Computed values

Cr2O3 (space group R-3c), +2% biaxial strain in the (10-10) plane
functional: r²SCAN+rVV10
theoretical direct band gap: 2.449 eV
measured: Cr2O3 (corundum, R-3c): smallest direct gap 3.2 eV (film, 300 K, UV-Vis-IR absorption)

zinc-blende AlAs (space group F-43m), at 3 GPa
functional: GW (G0W0@PBE)
theoretical direct band gap: 3.275 eV
measured: AlAs (zinc blende, F-43m) at ambient pressure: smallest direct gap 3.03 eV (300 K)

orthorhombic AgGaSSe (space group I2_12_12_1)
functional: DFT (PBE)
theoretical direct band gap: 0.545 eV
measured: AgGaSSe (alloy, I-42d): band gap 2.33 eV (nanostructure, UV-vis absorption edge extrapolation)

monoclinic ordered Sn0.5Si0.5Se2 (space group C2), under biaxial strain of -3% in the (010) plane
functional: HSE06@PBE
theoretical direct band gap: 1.666 eV

monoclinic SnSi2O6 (space group C2), under uniaxial strain of -1% in the [100] direction
functional: PBE0@PBE
theoretical direct band gap: 6.042 eV

As2S3, 2D sheet
functional: GLLB-SC
theoretical direct band gap: 3.774 eV

tetragonal ordered Ge2.5Sn0.5N4 (space group I-4)
functional: DFT (PBEsol)
theoretical direct band gap: 1.433 eV

monoclinic CuGaW2O8 (space group C2/c), under biaxial strain of +1% in the (100) plane
functional: PBE0
theoretical direct band gap: 2.647 eV

hexagonal InGaO3 (space group P6_3/mmc)
functional: HSE06+D3(BJ)
theoretical direct band gap: 3.474 eV
measured: InGaO3 (β-Ga2O3 type, C2/m): band gap 3.3 eV (approximate)

SnGeHf2O6, sheet, +1% biaxial strain in its plane
functional: r2SCAN meta-GGA
theoretical direct band gap: 3.887 eV

Sn2ZrTiO6 (space group P4mm)
functional: LDA+U
remark: doubtful: it relaxed to a cell whose proportions differ from the given one's by over 8%
theoretical direct band gap: 1.881 eV

rhombohedral ZnSiN2 (space group R3m)
functional: DFT (PBEsol)
theoretical direct band gap: 0.608 eV